formula; symmetry; system; functional; remark; result; expt.
Sc2InAl2N5; R-3m; -; MACE-MPA-0 (machine-learned potential); -; volume 10.6 Å³ per atom; -
InGaP2; P3m1; on the lattice of InGaAs2; PET-OMat-S (machine-learned potential); -; bulk modulus 33 GPa; -
2H-SiC; P6_3mc; -; DFT-PBEsol; -; energy relative to the R3m structure 2.43 meV/atom; -
Hf2Ag; I4/mmm; -1.5% biaxial strain in the (001) plane; CHGNet 0.3.0 (machine-learned potential); doubtful: it relaxed to a cell whose proportions differ from the given one's by over 8%; lowest optical phonon at the zone centre (negative if imaginary) 69.85 cm⁻¹; -
ZrS2; P-3m1; -; DFT (LDA); doubtful: it includes the strain energy of another functional's geometry; formation energy -1.70 eV per atom; formation enthalpy -577.39 kJ/mol (α, 298 K)
ZrTiO4; I-4m2; +4.5% biaxial strain in the (001) plane, other dimensions held; AM05; -; calculated smallest direct gap 2.257 eV; unstrained ZrTiO4 (alloy, Pbcn): band gap 3.65 eV (diffuse reflectance at room temperature)
Ge4SSeTe2; C2/m; -; MACE-MPA-0 (machine-learned potential); without LO-TO splitting; highest zone-center phonon frequency 172 cm⁻¹; -
TiCrC; P3m1; -; MACE-MPA-0 (machine-learned potential); -; "shear modulus (Hill average) 85.01 GPa; Young's modulus (Hill average) 222.4 GPa; elastic constant C11 324.7 GPa; elastic constant C12 95.16 GPa; elastic constant C13 146.2 GPa; elastic constant C33 320.1 GPa"; -
PbO; -; 2D sheet; DFT (LDA); -; "mean distance to the nearest neighbour 2.296 Å; height between the outermost atoms 2.403 Å; lattice constant a 3.912 Å; mean distance from the Pb site to its 4 nearest neighbours 2.296 Å"; -
Mg4GeSiO8; P3m1; -; SevenNet-0 (machine-learned potential); -; "shear modulus (Hill average) 55.48 GPa; Young's modulus (Hill average) 141.8 GPa; elastic constant C11 150.7 GPa; elastic constant C12 71.18 GPa; elastic constant C13 61.15 GPa; elastic constant C33 304.8 GPa"; -
Cs2RbI3; I4/mmm; -; DFT-PBEsol; -; mean electron effective mass 0.33 electron masses; -
TiPtSi2; Pmn2_1; -; DFT-PBEsol; -; density of states within about 0.2 eV of the Fermi level 0.434 states/eV per atom; -